Computed values

[rVV10] CdGaAlSeS2Te in P1: mean atomic volume = 26.6 Å³ per atom
[PET-OMAD-S (machine-learned potential)] Zr6Ta3Ir2Rh in Cmmm, +1.5% biaxial strain in the (100) plane: mean atomic volume = 18.7 Å³ per atom
[r²SCAN+rVV10+SOC] CTi2Zr in Cmmm: mean atomic volume = 15.8 Å³ per atom
[PBEsol] Ba3Cl2IP3Sr3 in Cm: mean atomic volume = 33.1 Å³ per atom
[MACE-MPA-0 (machine-learned potential)] indium sulfide in R-3: mean atomic volume = 23.5 Å³ per atom; vs observed: In2S3 (R-3c): volume 21.83 Å³/atom (diffraction)
[r²SCAN] rhodium aluminide in P4/mmm: mean atomic volume = 13.2 Å³ per atom
[r²SCAN] Ni3PdSi8 in Pm-3m: mean atomic volume = 13.8 Å³ per atom
[HSEsol] Cd2Rb2SnTe4 in C2/m: mean atomic volume = 35.3 Å³ per atom
[LDA] CdCu2GeSSe3 in Cm, at 2 GPa: mean atomic volume = 20.8 Å³ per atom
[vdW-DF2] 1T-NbTe2 in P-3m1: mean atomic volume = 31.4 Å³ per atom; vs observed: NbTe2 (C2/m): volume 26.20 Å³/atom (diffraction)
[SCAN] MgPt in P4/mmm: mean atomic volume = 14.9 Å³ per atom
[rVV10] 1T-SiTe2 in P-3m1: mean atomic volume = 28.7 Å³ per atom
[r²SCAN] AsC2Lu4Sn in P-6m2: mean atomic volume = 19.5 Å³ per atom
[r²SCAN+rVV10] Se3SnTeZr in P3m1: mean atomic volume = 27.5 Å³ per atom
[SCAN+rVV10] BeMg3Te4 in Cm: mean atomic volume = 30.4 Å³ per atom
[GAM] Ag2CdSnSe4 in I-42m: mean atomic volume = 30.9 Å³ per atom
[rev-vdW-DF2] Ag2CdSSiTe3 in Cm: mean atomic volume = 29.6 Å³ per atom
[WC] BiBr6CsNa2 in R3, under biaxial strain of -1.2% in the (0001) plane: mean atomic volume = 34.9 Å³ per atom
[r²SCAN+D3(BJ)-ATM] BiLa3O3 in C2/m: mean atomic volume = 22.3 Å³ per atom
[SevenNet-l3i5+D3(BJ) (machine-learned potential)] SiSe2 in Ibam, at 6 GPa (remark: doubtful: it relaxed to a cell whose proportions differ from the given one's by over 8%): mean atomic volume = 21.7 Å³ per atom; vs observed: SiSe2 (Ibam) at ambient pressure: volume 28.25 Å³/atom (diffraction)
[WC] BaZnGa in P-6m2: mean atomic volume = 27.7 Å³ per atom
[HSE06+D3(BJ)] Pt2S3Se3Zr in P3m1, at 2 GPa: mean atomic volume = 18.9 Å³ per atom
[r²SCAN] As2BaIrNi in I-4m2: mean atomic volume = 20.9 Å³ per atom
[PET-OMAD-S (machine-learned potential)] CdGa4P4Se in R3m: mean atomic volume = 21.4 Å³ per atom
[r²SCAN] AgCuFr2Te4Ti in C222: mean atomic volume = 35.7 Å³ per atom
[PBEsol] As3PSe2Te2Zr4 in P1: mean atomic volume = 20.7 Å³ per atom
[r²SCAN] ordered Mg0.5Zn0.5S0.75Te0.25 in R3m, under biaxial strain of +1.5% in the (0001) plane: mean atomic volume = 23.9 Å³ per atom
[PBEsol] F6TlV in R-3m: mean atomic volume = 15.5 Å³ per atom
[r²SCAN+SOC] In4GaP4Bi in Imm2: mean atomic volume = 26.8 Å³ per atom
[rev-vdW-DF2] 1T-HfTe2 in P-3m1: mean atomic volume = 30.9 Å³ per atom
[PBEsol] HfO3Zn in R3c, -0.75% uniaxial deformation along [1-100]: mean atomic volume = 11.4 Å³ per atom
[vdW-DF2] LaSi4Sr in I-4m2: mean atomic volume = 24.5 Å³ per atom